Calculations on W3MoS8 in P-6m2 with PBE+D3(BJ) yield a lattice constant a of 3.153 Å, a lattice constant c of 24.26 Å, a density of 7.188 g/cm³, a mean distance to the nearest neighbour of 2.405 Å, a shortest distance from W to its first shell of neighbours of 2.407 Å and a longest distance from W to its first shell of neighbours of 2.407 Å. Calculations on RbCoRhF6 in Imma with PBE+U yield a lattice constant a of 7.367 Å, a lattice constant b of 7.429 Å and a lattice constant c of 10.55 Å. Calculations on HfPtSe4 in P2/m (ε_biax = -1% in the (100) plane) with PBE+D3(BJ) yield a lattice constant a of 5.946 Å, a lattice constant b of 3.703 Å, a lattice constant c of 6.040 Å, a density of 8.615 g/cm³, a mean distance to the nearest neighbour of 2.572 Å and a shortest distance from Hf to its first shell of neighbours of 2.644 Å. Calculations on bismuth telluride (Bi2Te3) in R-3m (ε_biax = +1% in the (0001) plane) with PBE+D3(BJ) yield a lattice constant a of 4.422 Å, a lattice constant c of 29.87 Å, a density of 7.886 g/cm³, a mean distance to the nearest neighbour of 3.108 Å, a shortest distance from Te to its first shell of neighbours of 3.074 Å and a longest distance from Te to its first shell of neighbours of 3.243 Å. In the lab, unstrained Bi2Te3 (tellurobismuthite, Bi2Te2S type, R-3m) shows a density of 7.862 g/cm³ (298 K, X-ray diffraction). In the lab, unstrained Bi2Te3 (trigonal, layered, R-3m) shows a = 4.38, c = 30.36 Å. Calculations on Mo10Ge3Si3 in Fmm2 with GGA-PBE yield a lattice constant a of 4.942 Å, a lattice constant b of 13.86 Å, a lattice constant c of 13.82 Å, a density of 8.853 g/cm³, a mean distance to the nearest neighbour of 2.537 Å and a shortest distance from Ge to its first shell of neighbours of 2.566 Å. Calculations on cubic perovskite barium zirconate (uniaxial strain ∥ [111]: +1%) with GGA-PBEsol yield a lattice constant a of 4.189 Å, a density of 6.247 g/cm³, a mean distance to the nearest neighbour of 2.266 Å, a shortest distance from Ba to its first shell of neighbours of 2.950 Å, a longest distance from Ba to its first shell of neighbours of 2.975 Å and a mean transverse strain of -0.271 %. As measured, unstrained BaZrO3 (cubic perovskite, Pm-3m) has a = 4.192 Å and a density of 6.24 g/cm³. Calculations on KCuNiF5 in Imma with PBE+U yield a lattice constant a of 6.073 Å, a lattice constant b of 7.327 Å and a lattice constant c of 10.45 Å. With r²SCAN, we obtain for cubic germanium selenide a lattice constant a of 5.616 Å, a density of 5.686 g/cm³ and a mean distance to the nearest neighbour of 2.808 Å. When it is measured, a = 5.73 Å (high-temperature cubic B1). When GeSe (orthorhombic, Pnma) is measured, the density is 5.6 g/cm³ (298 K). With GGA-PBEsol, we obtain for WMoN2 in P63/mmc (+0.75% uniaxial strain along [0001]) a lattice constant a of 2.826 Å, a lattice constant c of 11.51 Å, a density of 12.84 g/cm³, a mean distance to the nearest neighbour of 2.164 Å, a shortest distance from W to its first shell of neighbours of 2.200 Å and a longest distance from W to its first shell of neighbours of 2.200 Å. Calculations on Pb2HfTiO6 in P4/mmm with GGA-PBE yield a lattice constant a of 4.093 Å, a lattice constant c of 8.086 Å, a density of 9.030 g/cm³, a mean distance to the nearest neighbour of 2.163 Å, a shortest distance from O to its first shell of neighbours of 1.928 Å and a longest distance from O to its first shell of neighbours of 2.115 Å. Calculations on TiTaC2 in P2/m with r²SCAN yield a lattice constant a of 5.391 Å, a lattice constant b of 3.118 Å, a lattice constant c of 7.631 Å, a density of 9.819 g/cm³, a mean distance to the nearest neighbour of 2.177 Å and a β of the conventional cell of 90.06 °. Calculations on Mg2Cd2ZnHgTe6 in C2 (+0.5% biaxial strain in the (100) plane) with r²SCAN yield a lattice constant a of 6.416 Å, a lattice constant b of 19.42 Å, a lattice constant c of 6.493 Å, a density of 5.357 g/cm³, a mean distance to the nearest neighbour of 2.754 Å and a shortest distance from Cd to its first shell of neighbours of 2.829 Å. Calculations on 19H-silicon carbide with r²SCAN yield a lattice constant a of 3.077 Å, a lattice constant c of 47.84 Å, a density of 3.225 g/cm³, a mean distance to the nearest neighbour of 1.884 Å and a shortest distance from Si to another atom of 1.883 Å. When it is measured, a = 3.073, c = 47.75 Å (α, 19-layer). When SiC (6H, 15R and 3C mixture) is measured, the density is 3.22 g/cm³ (ceramic, hot-pressed, mixed polytypes). Calculations on beta-iron monoboride in Pnma (ε_biax = -2% in the (001) plane) with GGA-PBE yield a lattice constant a of 5.305 Å, a lattice constant b of 2.886 Å, a lattice constant c of 4.064 Å, a density of 7.115 g/cm³, a mean distance to the nearest neighbour of 1.940 Å and a shortest distance from B to its first shell of neighbours of 1.776 Å. Experimentally, FeB (Pnma) has a = 5.51, b = 2.95, c = 4.06 Å (powder, room-temperature XRD, on the paper's own axes). Experimentally, unstrained FeB (Pnma) has a density of 6.75 g/cm³. Calculations on indium monosulfide (InS) in I4/mcm (uniaxial strain ∥ [110]: -2.25%) with DFT-LDA yield a lattice constant a of 7.527 Å, a lattice constant c of 6.501 Å, a density of 5.301 g/cm³, a mean distance to the nearest neighbour of 2.654 Å, a shortest distance from S to its first shell of neighbours of 2.473 Å and a longest distance from S to its first shell of neighbours of 2.478 Å. Measurements on unstrained InS (orthorhombic, Pnnm) find a density of 5.2 g/cm³ (298 K). Calculations on WMoS2Se2 in Pm with r2SCAN+D3(BJ) yield a lattice constant a of 5.598 Å, a lattice constant b of 3.234 Å, a lattice constant c of 12.75 Å, a density of 7.220 g/cm³, a mean distance to the nearest neighbour of 2.442 Å and a β of the conventional cell of 90.02 °.